Relaxed structures from a DFT study of Y on Hf's site in HfO2 (P21/c)

They can include metastable forms and reference structures, such as a clean host or a free molecule. Learned potentials proposed many of the starting structures, and made any amorphous part.

A periodic cell (Hf23O48Y, charge +1), relaxed in r2SCAN with forces of up to 0.46 eV/Å left:
72
Lattice="5.9776 -5.1817 -5.2301 5.9776 5.1817 -5.2301 3.3847 0 10.4407" pbc="T T T"
O 8.436 0.847 -7.052
Hf 10.166 -0.195 -6.779
Hf 7.302 2.378 -6.325
O 8.983 -1.693 -6.035
O 10.893 1.222 -5.338
O 6.139 3.826 -5.214
O 6.219 -1.264 -5.092
O 11.35 -1.261 -5.112
O 8.062 1.673 -4.457
Hf 9.866 -2.326 -4.182
Hf 9.781 2.766 -4.152
Hf 6.871 0.223 -3.704
Hf 12.016 0.23 -3.707
O 8.545 -0.99 -3.417
O 5.2 -3.794 -2.677
O 5.277 1.286 -2.723
O 10.432 1.316 -2.743
O 5.795 -1.335 -2.495
O 10.915 -1.314 -2.516
O 5.685 3.77 -2.479
O 7.716 -4.169 -1.895
O 7.645 0.894 -1.859
O 12.775 0.92 -1.834
Hf 9.332 -0.22 -1.547
Hf 14.451 -0.229 -1.532
Hf 4.314 -0.265 -1.446
Hf 6.456 -2.836 -1.108
Hf 6.458 2.367 -1.114
O 2.446 0.859 -0.954
O 3.085 -1.779 -0.822
O 8.133 -1.664 -0.776
O 8.115 3.517 -0.8
O 4.939 1.251 -0.125
O 9.982 1.267 -0.148
O 5.377 -1.267 0.111
O 10.459 -1.246 0.095
O 2.367 1.431 0.437
O 7.228 -3.484 0.779
O 7.205 1.713 0.791
O 12.253 1.785 0.813
Hf 8.893 -2.347 1.05
Hf 8.88 2.803 1.059
Y 0.823 0.13 1.5
Hf 6.012 0.215 1.524
Hf 11.109 0.245 1.498
O 2.667 -0.979 1.84
O 7.706 -0.879 1.821
O 12.82 -0.842 1.756
O 7.749 4.319 1.822
O 9.744 -3.828 2.487
O 4.445 1.361 2.454
O 9.525 1.371 2.486
O 4.983 -1.332 2.716
O 9.99 -1.273 2.694
O 10.08 3.886 2.683
O 6.729 0.905 3.414
Hf 3.341 -0.218 3.626
Hf 8.417 -0.16 3.691
Hf 5.587 -2.799 4.111
Hf 10.554 -2.631 4.099
Hf 5.545 2.4 4.129
O 7.232 3.486 4.414
O 7.254 -1.638 4.48
O 9.066 -3.822 5.057
O 9.099 1.234 5.114
O 3.986 1.257 5.066
O 4.465 -1.261 5.271
O 6.265 1.713 6.082
Hf 7.981 -2.347 6.349
Hf 7.986 2.775 6.297
Hf 5.061 0.139 6.598
O 6.797 -0.76 7.151
